Task: estimate the rev-vdW-DF2 result for MoSe2Te2Ti (#187).
Answer: DOS near EF (about ±0.2 eV) 0.448 states/eV per atom

Q: What does DFT-PBE give for Mn6Ni5Pt (#10) (-3.6% isotropic strain within the (010) plane)?
A: The maximum distance from Pt to its first-shell neighbors is 3.096 Å and the strain component in the direction normal to (010) is 6.816 %.

Task: estimate the HSE06@PBE result for SnTe2Zn (#187) (remark: doubtful).
Answer: calculated bandgap energy 0.79 eV

Task: estimate the RPBE result for AsNiO6V (#9).
Answer: magnetic moment 0.22 μB per atom

Task: estimate the revPBE result for MoCoSi (F-43m).
Answer: calculated bandgap energy 0.00 eV

Task: estimate the DFT (LDA) result for α-lead(II) oxide (#129) (+0.75% isotropic strain within the (001) plane) (remark: doubtful).
Answer: harmonic average of the effective mass of holes over crystal directions 2.462 m_e

Q: What does DFT-HSE06 give for a free-standing 2D crystal of tin monoxide?
A: The calculated bandgap energy is 3.23 eV.

Q: What does DFT-r2SCAN give for strontium titanate (#99) (+1.6% isotropic strain within the (001) plane) (remark: doubtful)?
A: The harmonic average of the effective mass of holes over crystal directions is 1.188 m_e.

Task: estimate the PET-OMat-S (machine-learned potential) result for w-BN (P63mc).
Answer: lowest optical phonon frequency at Γ (imaginary shown as negative) 457.7 cm-1

Task: estimate the DFT-PBE result for CdNi3O4 (#12) ([100]–[001] shear strain: +0.75%).
Answer: DOS near EF (about ±0.4 eV) 0.199 states/eV per atom and largest single-site spin moment (m_max) 1.549 μ_B

Task: estimate the DFT (LDA) result for wurtzite cadmium selenide.
Answer: modulus of rigidity (Hill average) 15.56 GPa, Young's modulus (Voigt–Reuss–Hill average) 42.83 GPa, elastic modulus C11 79.43 GPa, elastic modulus C12 49.80 GPa and elastic modulus C13 42.58 GPa
In the lab, it shows a shear modulus of 15.3 GPa, a Young's modulus of 50 GPa, a C11 of 74 GPa (single crystal, 298 K), a C12 of 46.1 GPa (wurtzite) and a C13 of 39.3 GPa (hexagonal, single crystal, constant electric field).

Q: What does rVV10 give for C3Ge2 (#160) (-2% isotropic strain within the (0001) plane)?
A: The strain component in the direction normal to (0001) is 0.345 %.

Task: estimate the EAM (force field) result for CoFeNi (#107).
Answer: bulk modulus 153 GPa
Experimentally, CoFeNi (alloy, Fm-3m) has a bulk modulus of 177 GPa (from single-crystal sound velocities).

Q: What does PBE0@PBE give for a free-standing 2D crystal of O2PbSn (strained +0.8% along both in-plane axes)?
A: The calculated bandgap energy is 3.97 eV.

Task: estimate the DFT-PBEsol result for 2H-aluminum nitride (+1% biaxial (0001) strain at constant perpendicular cell length).
Answer: lowest optical phonon frequency at Γ (imaginary shown as negative) 238.2 cm-1 and direction-averaged optical dielectric constant 4.602
Measurements on unstrained AlN (P63mc) find an electronic permittivity of 4.6.

Q: What does DFT-r2SCAN give for Ag2MnO10V3 (#6)?
A: The largest single-site spin moment (m_max) is 3.500 μ_B.